Computed values

1. KPdO6Br [P312, No. 149]: r²SCAN+D3(BJ)-ATM static dielectric constant 8
2. CuCd2InSe4 [Cm, No. 8], +2% isotropic strain within the (010) plane: r2SCAN meta-GGA energy relative to the unstrained cell 5.610 meV/atom, mean in-plane stress, positive in tension 1.681 GPa
3. thortveitite-type Mg2P2O7: r2SCAN meta-GGA volume 11 Å³/atom [expt.: volume = 10.69 Å³/atom (diffraction)]
4. ScGaO3 [R-3, No. 148]: r2SCAN meta-GGA formation energy -2.9 eV/atom
5. XeF2 [I4/mmm, No. 139], 4 GPa: DFT-LDA volume 16 Å³/atom
6. In5NP4 [Imm2]: PET-MAD-S 1.6 (machine-learned potential) bulk modulus 74 GPa
7. IrPt2 [P-3m1, No. 164]: HSE06 hybrid DFT (remark: without LO-TO splitting) highest zone-center phonon 171 cm-1
8. Hf2ZrPtSe7Te [Pm, No. 6]: r²SCAN+rVV10 (remark: doubtful: it includes the strain energy of another functional's geometry) formation energy -1.2 eV/atom